- Ag₃Ti (No. 221): DFT-PBE density 8.544 g/cm³, mean distance to the nearest neighbour 2.944 Å, lattice constant a 4.164 Å, mean distance from the Ti site to its 12 nearest neighbours 2.944 Å
- hexagonal C40 TiSi₂: DFT-PBEsol density 4.167 g/cm³, mean distance to the nearest neighbour 2.559 Å, lattice constant a 4.684 Å, lattice constant c 6.546 Å, mean distance from the Ti site to its 10 nearest neighbours 2.653 Å; vs expt.: TiSi2 (P6422): a = 4.69, c = 6.49 Å (film, Bragg-Brentano X-ray diffraction); TiSi2 (orthorhombic, Fddd): density 4150 kg/m³, or 4.15 g/cm³
- AlGa₅Sb₆ (No. 156): DFT-PBEsol density 5.338 g/cm³, mean distance to the nearest neighbour 2.648 Å, lattice constant a 4.315 Å, lattice constant c 21.34 Å, mean distance from the Sb site to its 4 nearest neighbours 2.651 Å
- Cd2SSe (P3m1): DFT-PBE density 4.992 g/cm³, mean distance to the nearest neighbour 2.600 Å, lattice constant a 4.291 Å, lattice constant c 7.007 Å, mean distance from the Cd site to its 4 nearest neighbours 2.629 Å
- In₂O₃ (No. 62): DFT-PBE density 7.233 g/cm³, mean distance to the nearest neighbour 2.139 Å, lattice constant a 5.862 Å, lattice constant b 3.247 Å, lattice constant c 13.39 Å, shortest distance from In to another atom 2.115 Å; vs expt.: In2O3 (cubic, Ia-3): density 7.18 g/cm³ (298 K)
- ordered Ga₁.₅In₀.₅O₃ (No. 146): DFT-PBE density 6.462 g/cm³, mean distance to the nearest neighbour 1.975 Å, lattice constant a 5.189 Å, lattice constant c 13.88 Å, mean distance from the In site to its 6 nearest neighbours 2.199 Å
- V₂O₅ (No. 25): DFT-PBEsol density 4.091 g/cm³, mean distance to the nearest neighbour 1.747 Å, lattice constant a 3.553 Å, lattice constant b 6.985 Å, lattice constant c 5.950 Å, mean distance from the V site to its first shell of neighbours 1.899 Å; vs expt.: V2O5 (Pmmn): density 3.357 g/cm³
- CoAl2O4 (Fd-3m), -1.2% uniaxial strain along [110]: DFT (LDA) density 4.595 g/cm³, mean distance to the nearest neighbour 1.898 Å, shortest distance from O to its first shell of neighbours 1.890 Å, longest distance from O to its first shell of neighbours 1.920 Å, mean transverse strain 0.371 %; vs expt.: unstrained CoAl2O4 (cubic, Fd-3m): density 4.37 g/cm³
- Ga₂AlP₂As (No. 119): DFT-PBEsol density 3.986 g/cm³, mean distance to the nearest neighbour 2.382 Å, lattice constant a 3.909 Å, lattice constant c 16.54 Å, mean distance from the Ga site to its 4 nearest neighbours 2.401 Å
- ordered Sr₀.₅Ca₀.₅HfO₃ (No. 123): DFT-PBE density 6.895 g/cm³, mean distance to the nearest neighbour 2.230 Å, lattice constant a 5.827 Å, lattice constant c 4.120 Å, mean distance from the Hf site to its 6 nearest neighbours 2.060 Å
- Hf₂Si (No. 140): DFT-PBEsol density 11.67 g/cm³, mean distance to the nearest neighbour 2.711 Å, lattice constant a 6.524 Å, lattice constant c 5.151 Å, mean distance from the Hf site to its 15 nearest neighbours 3.152 Å; vs expt.: density 11.685 g/cm³ (X-ray), a = 6.48, c = 5.21 Å (tetragonal)
- TaWS₃Se (No. 156): rVV10 density 7.465 g/cm³, mean distance to the nearest neighbour 2.492 Å, lattice constant a 3.322 Å, lattice constant c 25.14 Å, mean distance from the Ta site to its 6 nearest neighbours 2.516 Å
- Ga2O3 (P-3m1): DFT-PBE density 5.301 g/cm³, mean distance to the nearest neighbour 1.969 Å, lattice constant a 3.031 Å, mean distance from the Ga site to its 7 nearest neighbours 2.212 Å; vs expt.: Ga2O3 (corundum, R-3c): density 6.44 g/cm³ (calculated from unit cell)
- BiSbSe₂Te (No. 160): PBE+D3(BJ) density 7.105 g/cm³, mean distance to the nearest neighbour 2.939 Å, lattice constant a 4.161 Å, lattice constant c 28.82 Å, mean distance from the Bi site to its 6 nearest neighbours 3.056 Å; vs expt.: a = 4.16, c = 29.41 Å (powder XRD of crushed crystals)
- rock-salt VH: DFT-PBEsol density 5.803 g/cm³, mean distance to the nearest neighbour 1.952 Å, lattice constant a 3.903 Å, mean distance from the H site to its 6 nearest neighbours 1.952 Å; vs expt.: VH (phase not stated): density 5.4 g/cm³
- MnLaSi (No. 129): DFT-PBEsol density 6.223 g/cm³, mean distance to the nearest neighbour 2.599 Å, lattice constant a 3.987 Å, lattice constant c 7.450 Å, mean distance from the La site to its 8 nearest neighbours 3.078 Å; vs expt.: a = 4.181 Å